Within PBEsol, trigonal TaNi2P2 (P-3m1) (remark: without LO-TO splitting) is found to have a top optical phonon of 421 cm⁻¹.
Within LDA, tetragonal ordered Rb0.5K0.5Br0.5I0.5 (P4/mmm) (remark: without LO-TO splitting) is found to have a top optical phonon of 130 cm⁻¹.
V2NbCu3 (P4/mmm) was studied in r2SCAN (remark: without LO-TO splitting), where its top optical phonon equals 274 cm⁻¹.
Within PET-MAD-S 1.6 (machine-learned potential), hexagonal Nb6ZnBi2 (P-62m) (remark: without LO-TO splitting) is found to have a top optical phonon of 291 cm⁻¹.
BaCaMg4P4 (Cmmm) was studied in PET-OMAD-S (machine-learned potential) (remark: without LO-TO splitting), where its top optical phonon equals 388 cm⁻¹.
Within PBEsol, Ag5HCl4 (I4/mmm) (remark: without LO-TO splitting) is found to have a top optical phonon of 1722 cm⁻¹.
Within PBEsol, USb (Pm-3m) (remark: without LO-TO splitting) is found to have a top optical phonon of 132 cm⁻¹.
In3Al4P4As3 (R3m) was studied in MACE-MPA-0 (machine-learned potential) (remark: without LO-TO splitting), where its top optical phonon equals 408 cm⁻¹.
Within SevenNet-l3i5 (machine-learned potential), hexagonal IrCu11 (P-62m) (remark: without LO-TO splitting) is found to have a top optical phonon of 252 cm⁻¹.
tetragonal SrAgAsS4 (I-4) was studied in SevenNet-0 (machine-learned potential) (remark: without LO-TO splitting), where its top optical phonon equals 377 cm⁻¹.
Within HSE06, trigonal Co2AlGa2 (P-3m1) (remark: without LO-TO splitting) is found to have a top optical phonon of 375 cm⁻¹.
cubic LiHfIrGe (F-43m) was studied in PBEsol (remark: without LO-TO splitting), where its top optical phonon equals 400 cm⁻¹.
orthorhombic Ag2MgI4 (Cmmm) was studied in PBEsol (remark: without LO-TO splitting), where its top optical phonon equals 227 cm⁻¹.
Within PBEsol, Ga4AlBN6 (R3) (remark: without LO-TO splitting) is found to have a top optical phonon of 784 cm⁻¹.
Within HSE06, hexagonal V2GaSi (P63/mmc) (remark: without LO-TO splitting) is found to have a top optical phonon of 484 cm⁻¹.
Li2SiSeO6 (R3) was studied in PBE0+SOC (remark: without LO-TO splitting), where its top optical phonon equals 795 cm⁻¹.
Within PET-MAD-S 1.6 (machine-learned potential), orthorhombic MgHg2Te3 (Imm2) (remark: without LO-TO splitting) is found to have a top optical phonon of 246 cm⁻¹.
Within rev-vdW-DF2, orthorhombic HgBr2 (mercuric bromide) (Cmc21) (remark: without LO-TO splitting) is found to have a top optical phonon of 228 cm⁻¹.
Li2PbGeSe4 (I-42m) was studied in r2SCAN (remark: without LO-TO splitting), where its top optical phonon equals 352 cm⁻¹.
Within EAM (force field), tetragonal FePd3 (I4/mmm) (remark: without LO-TO splitting) is found to have a top optical phonon of 228 cm⁻¹.
tetragonal Ca3Ga (P4/mmm) was studied in LDA (remark: without LO-TO splitting), where its top optical phonon equals 177 cm⁻¹.
Within HSE06, Ti4Ge3O (Cmmm) (remark: without LO-TO splitting) is found to have a top optical phonon of 512 cm⁻¹.
Within MACE-MPA-0 (machine-learned potential), tetragonal Co3Ni5 (P4/mmm) (remark: without LO-TO splitting) is found to have a top optical phonon of 253 cm⁻¹.
cubic Si3As4 (P-43m) (ε_[111] = -4.5%, uniaxial) was studied in PBEsol (remark: without LO-TO splitting), where its top optical phonon equals 429 cm⁻¹.
Within AM05, monoclinic ordered Sr0.5Ca0.5O2 (C2) (remark: without LO-TO splitting) is found to have a top optical phonon of 871 cm⁻¹.
tetragonal Sr2Zn3GaSn4 (P-4m2) was studied in PET-MAD-S 1.6 (machine-learned potential) (remark: without LO-TO splitting), where its top optical phonon equals 195 cm⁻¹.
Within PET-OMAD-S (machine-learned potential), trigonal Cu2HfP2 (P-3m1) (-1.5% biaxial strain in (0001), no Poisson relaxation) (remark: without LO-TO splitting) is found to have a top optical phonon of 387 cm⁻¹.
beta-indium monoselenide (P63/mmc) was studied in PET-MAD-S 1.6+D3(BJ) (machine-learned potential) (remark: without LO-TO splitting), where its top optical phonon equals 233 cm⁻¹. In experiments on it, the highest zone-centre phonon is 227 cm⁻¹ (micro-Raman at room temperature).
Within PET-OMat-S+D3(BJ) (machine-learned potential), trigonal Hf2SnS2Se4 (P3m1) (remark: without LO-TO splitting) is found to have a top optical phonon of 326 cm⁻¹.
orthorhombic Ga5AlP2As4 (Pmm2) was studied in PET-MAD-S 1.6 (machine-learned potential) (remark: without LO-TO splitting), where its top optical phonon equals 396 cm⁻¹.
Within PET-OMat-S (machine-learned potential), rhombohedral NpB2Ge (R-3m) (remark: without LO-TO splitting) is found to have a top optical phonon of 875 cm⁻¹.
hexagonal Ni2SnSb (P-6m2) was studied in PET-OMat-S (machine-learned potential) (remark: without LO-TO splitting), where its top optical phonon equals 269 cm⁻¹.